{"compound": "niobium carbide", "space_group": "Immm, no. 71", "expt.": "NbC (Fm-3m): band gap = 0 eV (a metal, no gap)", "method": "rev-vdW-DF2", "calculated band gap E_g [eV]": 0.00}
{"compound": "SC16 gallium arsenide", "expt.": "GaAs (zincblende, F-43m): band gap = 1.43 eV", "method": "DFT (LDA)", "calculated band gap E_g [eV]": 0.00}
{"compound": "vanadium diboride", "space_group": "R-3m, no. 166", "system": "in the CrB2 lattice", "expt.": "unstrained VB2 (P6/mmm): band gap = 0 eV (a metal, no gap)", "method": "DFT (PBEsol)", "calculated band gap E_g [eV]": 0.00}
{"compound": "C6H14P4O4Te2", "space_group": "P-1, no. 2", "system": "-1.2% (001) biaxial strain", "method": "DD-r²SCANH", "calculated band gap E_g [eV]": 1.54}